Simulation summary

K2HgSeTe [P21/m], (010) slab, 9.1 Å thin film; hybrid DFT (HSE06); computed band gap 2.64 eV
Ga2V2O7 [C2/m]; HISS; computed band gap 1.31 eV
Mg2Rh3In [Cmmm]; HSEsol; computed band gap 0.00 eV
Rb2RuI6 [Fm-3m]; DFT (r2SCAN) (remark: doubtful: the run may have ended in a false, metastable or unconverged electronic or spin state); computed band gap 0.00 eV
Gd2B3C2 [Cmmm], (010) slab, 6.8 Å thin film; hybrid DFT (HSE06); computed band gap 0.00 eV
TlTaF6 [Fm-3m], (110) surface, 10.0 Å film; HISS; computed band gap 6.28 eV
Pt2AuTe3 [P-3m1]; hybrid DFT (HSE06); computed band gap 0.00 eV
Ta5Ru [C2/m]; optB86b-vdW; computed band gap 0.00 eV
Pd2NiAu [P4/mmm], (110) slab, 7.9 Å thin film; DFT (PBEsol); computed band gap 0.00 eV
Sc3NiAu2 [P-3m1], (10-10) slab, 12.1 Å thin film; DFT (PBEsol); computed band gap 0.00 eV
Pd6Au2Ag [C2/m]; HSE12s; computed band gap 0.00 eV
CaTiF6 [Fm-3m], (110) slab, 11.6 Å thin film; HSE12s; computed band gap 6.49 eV
florenskyite (TiFeP); hybrid DFT (HSE06); computed band gap 0.00 eV
VPdAu [I4mm], (110) surface, 3.9 Å film; hybrid DFT (HSE06); computed band gap 0.00 eV
Nb2Ni [C2/m]; PBEsol+DMFT; computed band gap 0.00 eV
VSn2S2Se4 [Cm]; HSE06+D3(BJ); computed band gap 0.00 eV
LaIrAs2 [R-3m], (11-20) surface, 4.1 Å film; DFT (r2SCAN); computed band gap 0.00 eV
Hf5ZrC2P2 [Amm2]; hybrid DFT (HSE06); computed band gap 0.00 eV
Nb2AuC [R3m], (11-20) slab, 6.2 Å thin film; hybrid DFT (HSE06); computed band gap 0.00 eV
ZrCu2Sn [P63/mmc], (10-10) slab, 11.1 Å thin film; hybrid DFT (HSE06); computed band gap 0.00 eV
Y3NiIn5, (10-10) film, around 13 Å in thickness, indices relative to the ordered structure's axes, outermost In exchanged for Cd; hybrid DFT (HSE06); computed band gap 0.00 eV
RhTeBr [P3m1], sheet, 1 monolayer; HSE06+D3(BJ); computed band gap 2.46 eV
CaCuBi [P4/nmm]; hybrid DFT (HSE06); computed band gap 0.00 eV
Ba2MgZnGe2 [C2/m]; hybrid DFT (HSE06); computed band gap 0.00 eV
SrNiGe3 [I4mm], (100) slab, 6.5 Å thin film; r2SCAN+rVV10; computed band gap 0.00 eV
MgHg2SSe2 [Cmc21], (010) surface, 10.9 Å film; DFT (r2SCAN); computed band gap 1.37 eV
BaMgIn3 [I-4m2], (100) slab, 7.2 Å thin film; mTASK; computed band gap 0.00 eV
NbRh, (001) film, approximately 11 Å thick, with Ta on the outermost Nb sites; hybrid DFT (HSE06); computed band gap 0.00 eV
Rh2NiAl4 [R-3m]; HSEsol; computed band gap 0.00 eV
Zn2PN3 [Cmc21]; hybrid DFT (HSE06); computed band gap 4.17 eV; vs experimental value: band gap = 4.2 eV (powder, N K-edge X-ray emission and absorption spectroscopy)
CaSnSe2 [P4/mmm]; hybrid DFT (HSE06); computed band gap 0.00 eV
Sr4IrAu [P4/mmm]; DFT (LDA); computed band gap 0.00 eV